crystal, space group, case, method, result, experimental value
NiHgC6N6, Fm-3m, -, GGA-PBEsol, ρ_calc 2.223 g cm⁻³; mean nearest-neighbor separation 1.299 Å; cell parameter a 10.75 Å; average of the 6 shortest interatomic distances from the Hg site 2.353 Å, -
orthorhombic Ba2PbAsBi, "Cmc21, orthorhombic", -, r²SCAN, ρ_calc 6.497 g cm⁻³; mean nearest-neighbor separation 3.120 Å; cell parameter a 4.766 Å; b lattice parameter 20.55 Å; unit cell dimension c 7.992 Å; average of the 2 shortest interatomic distances from the Pb site 2.932 Å, -
PtPdGeSi, P4mm, -, r²SCAN, ρ_calc 11.01 g cm⁻³; mean nearest-neighbor separation 2.469 Å; cell parameter a 3.490 Å; unit cell dimension c 4.982 Å; average of the 10 shortest interatomic distances from the Pd site 2.729 Å, -
hexagonal PtCuAl6, "P-6m2, hexagonal", -, r²SCAN, ρ_calc 5.614 g cm⁻³; mean nearest-neighbor separation 2.489 Å; cell parameter a 4.338 Å; unit cell dimension c 7.634 Å; average of the 11 shortest interatomic distances from the Pt site 2.703 Å, -
hexagonal TiPo, "P63/mmc, hexagonal", -, r²SCAN, ρ_calc 8.958 g cm⁻³; mean nearest-neighbor separation 2.924 Å; cell parameter a 3.727 Å; unit cell dimension c 7.917 Å; average of the 6 shortest interatomic distances from the Ti site 2.924 Å, "a = 3.992, c = 6.569 Å (diffraction)"
monoclinic Zn2HgS2Te, "Cm, monoclinic", -, GGA-PBEsol, ρ_calc 6.076 g cm⁻³; mean nearest-neighbor separation 2.406 Å; cell parameter a 13.39 Å; b lattice parameter 4.071 Å; unit cell dimension c 5.782 Å; lattice parameter β (conventional cell) 114.9 degrees, -
cubic ReCo2Ge, "Fm-3m, cubic", -, r²SCAN, ρ_calc 12.35 g cm⁻³; mean nearest-neighbor separation 2.543 Å; cell parameter a 5.874 Å; average of the 8 shortest interatomic distances from the Re site 2.543 Å, -
trigonal Fe3Co4Mn3, "P3m1, trigonal", -, r²SCAN, ρ_calc 7.622 g cm⁻³; mean nearest-neighbor separation 2.524 Å; cell parameter a 2.621 Å; unit cell dimension c 20.81 Å; average of the 12 shortest interatomic distances from the Mn site 2.612 Å, -
hexagonal Cu10AlCo, "P-62m, hexagonal", -, r²SCAN, ρ_calc 8.532 g cm⁻³; mean nearest-neighbor separation 2.539 Å; cell parameter a 4.400 Å; unit cell dimension c 8.372 Å; average of the 12 shortest interatomic distances from the Co site 2.544 Å, -
hexagonal RbSc2TlSe4, "P-6m2, hexagonal", -, HSE, ρ_calc 5.374 g cm⁻³; mean nearest-neighbor separation 2.888 Å; cell parameter a 3.985 Å; unit cell dimension c 15.62 Å; average of the 6 shortest interatomic distances from the Sc site 2.737 Å, -
Nb3Co4Al, P4/mmm, -, r²SCAN, ρ_calc 8.477 g cm⁻³; mean nearest-neighbor separation 2.552 Å; cell parameter a 3.953 Å; unit cell dimension c 6.787 Å; average of the 8 shortest interatomic distances from the Nb site 2.646 Å, -
Cd2Zn3Se3Te2, Cm, -, HSE, ρ_calc 5.490 g cm⁻³; mean nearest-neighbor separation 2.546 Å; cell parameter a 14.20 Å; b lattice parameter 4.265 Å; unit cell dimension c 10.50 Å; lattice parameter β (conventional cell) 119.7 degrees, -
YGeTaO6, P-31c, -, r²SCAN, ρ_calc 6.641 g cm⁻³; mean nearest-neighbor separation 1.957 Å; cell parameter a 5.105 Å; unit cell dimension c 9.715 Å; average of the 6 shortest interatomic distances from the Ge site 1.903 Å, -
tetragonal CrTa2CN2, "I4/mmm, tetragonal", -, GGA-PBEsol, ρ_calc 12.32 g cm⁻³; mean nearest-neighbor separation 2.076 Å; cell parameter a 3.029 Å; unit cell dimension c 13.34 Å; average of the 6 shortest interatomic distances from the Ta site 2.177 Å, -
monoclinic Cu6Si2O7, "P2/c, monoclinic", -, r²SCAN, ρ_calc 5.314 g cm⁻³; mean nearest-neighbor separation 1.768 Å; cell parameter a 7.499 Å; b lattice parameter 5.188 Å; unit cell dimension c 9.437 Å; lattice parameter β (conventional cell) 110.7 degrees, -
Ag8Pb, I4/mmm, -, r²SCAN, ρ_calc 10.69 g cm⁻³; average of the 12 shortest interatomic distances from the Pb site 3.029 Å, -
tetragonal CaHfPb2O6, "P4mm, tetragonal", -, HSE, ρ_calc 8.329 g cm⁻³; mean nearest-neighbor separation 2.138 Å; cell parameter a 4.113 Å; unit cell dimension c 8.589 Å, -
Co6In5Al, Cmmm, -, r²SCAN, ρ_calc 9.136 g cm⁻³; mean nearest-neighbor separation 2.603 Å; cell parameter a 4.334 Å; b lattice parameter 13.03 Å; unit cell dimension c 6.147 Å; average of the 8 shortest interatomic distances from the In site 2.674 Å, -
monoclinic Si3TeO8, "C2, monoclinic", -, GGA-PBEsol, ρ_calc 3.375 g cm⁻³; mean nearest-neighbor separation 1.647 Å; cell parameter a 7.681 Å; b lattice parameter 5.977 Å; unit cell dimension c 7.361 Å; lattice parameter β (conventional cell) 98.28 degrees, -
tetragonal BaPbAg2Te2F2, "P4mm, tetragonal", -, r²SCAN, ρ_calc 7.403 g cm⁻³; mean nearest-neighbor separation 2.752 Å; cell parameter a 4.409 Å; unit cell dimension c 9.849 Å; average of the 4 shortest interatomic distances from the Pb site 2.656 Å, -
SbS3, P-1, -, r²SCAN+D3(BJ), ρ_calc 3.333 g cm⁻³; mean nearest-neighbor separation 2.227 Å; cell parameter a 4.509 Å; b lattice parameter 5.449 Å; unit cell dimension c 8.906 Å; average of the 8 shortest interatomic distances from the Sb site 3.057 Å, -
cubic Cu7Cd, "Fm-3m, cubic", uniaxially strained by +0.75% along [001], r²SCAN, ρ_calc 9.180 g cm⁻³; mean nearest-neighbor separation 2.603 Å; minimum first-shell coordination distance d_min of Cd 2.603 Å; longest Cd bond length in the first coordination shell 2.617 Å; average lateral strain -0.290 %, -
trigonal Ti3Ru4Ir2Al3, "P-3m1, trigonal", -, GGA-PBEsol, ρ_calc 10.22 g cm⁻³; mean nearest-neighbor separation 2.579 Å; cell parameter a 4.269 Å; unit cell dimension c 10.43 Å; average of the 8 shortest interatomic distances from the Ir site 2.631 Å, -
trigonal CoNiRu, "P3m1, trigonal", -, GGA-PBEsol, ρ_calc 10.48 g cm⁻³; mean nearest-neighbor separation 2.483 Å; cell parameter a 2.558 Å; unit cell dimension c 6.115 Å; average of the 12 shortest interatomic distances from the Ru site 2.550 Å, -
trigonal ScHf3C2O2, "P3m1, trigonal", -, r²SCAN, ρ_calc 10.79 g cm⁻³; mean nearest-neighbor separation 2.259 Å; cell parameter a 3.203 Å; unit cell dimension c 11.03 Å; average of the 6 shortest interatomic distances from the O site 2.394 Å, -
monoclinic CuAuIn3, "P2/m, monoclinic", -, r²SCAN, ρ_calc 9.405 g cm⁻³; mean nearest-neighbor separation 2.749 Å; cell parameter a 6.082 Å; b lattice parameter 4.477 Å; unit cell dimension c 7.855 Å; lattice parameter β (conventional cell) 92.75 degrees, -
cubic VFeCoGa, "F-43m, cubic", uniaxially strained by -1.6% along [001], GGA-PBEsol, ρ_calc 8.623 g cm⁻³; mean nearest-neighbor separation 2.451 Å; minimum first-shell coordination distance d_min of V 2.451 Å; longest V bond length in the first coordination shell 2.451 Å; average lateral strain 0.712 %, -
tetragonal USbSe, "P4/nmm, tetragonal", -, GGA-PBEsol, ρ_calc 10.28 g cm⁻³; mean nearest-neighbor separation 2.882 Å; cell parameter a 4.098 Å; unit cell dimension c 8.440 Å; average of the 5 shortest interatomic distances from the Se site 2.934 Å, "a = 4.173, c = 8.681 Å (ZrSiS type)"
tetragonal WCu4, "I4/m, tetragonal", -, GGA-PBEsol, ρ_calc 11.87 g cm⁻³; mean nearest-neighbor separation 2.494 Å; cell parameter a 5.639 Å; unit cell dimension c 3.856 Å; average of the 12 shortest interatomic distances from the Cu site 2.590 Å, -
triclinic HfZr3Si8, "P-1, triclinic", -, r²SCAN, ρ_calc 5.640 g cm⁻³; mean nearest-neighbor separation 2.563 Å; cell parameter a 7.318 Å; b lattice parameter 7.362 Å; unit cell dimension c 8.456 Å, -
Nb4P5, I4/m, -, r²SCAN, ρ_calc 5.666 g cm⁻³; mean nearest-neighbor separation 2.494 Å; cell parameter a 7.870 Å; unit cell dimension c 4.983 Å; average distance from the P site to the atoms in its nearest-neighbour shell 2.527 Å, -
monoclinic Cs4NiPtSe4, "Cm, monoclinic", -, GGA-PBEsol, ρ_calc 5.799 g cm⁻³; mean nearest-neighbor separation 2.869 Å; cell parameter a 12.93 Å; b lattice parameter 3.738 Å; unit cell dimension c 13.05 Å; lattice parameter β (conventional cell) 90.59 degrees, -